DFT results

| Formula | Space group | Case | Method | Theoretical band gap Eg [eV] | observed |
|---|---|---|---|---|---|
| InScAl6N8 | #166 | - | GGA-PBEsol | 1.3 | - |
| Li2PNbS6 | #146 | +1% axial strain in the [1-100] direction | PBE+D3(BJ) | 0.7 | - |
| Co2NbTi | #25 | - | GGA-PBE | 0.0 | - |
| Sn2GeSiO8 | #3 | - | r2SCAN+rVV10 | 3.0 | - |
| Sn2TiZrS8 | - | 2D sheet, +0.75% equibiaxial in-plane strain | GGA-PBEsol | 0.8 | - |
| Pd2Au3In2Sb3 | P2/m | - | GGA-PBEsol | 0.0 | - |
| Zn3MgO4 | #38 | - | GGA-PBE | 1.3 | Mg0.25Zn0.75O (alloy, wurtzite, P63mc): band gap 3.8 eV (film, 300 K, optical absorption) |
| Ge2SbGaTe5 | #156 | at 1 GPa | DFT-LDA | 0.0 | - |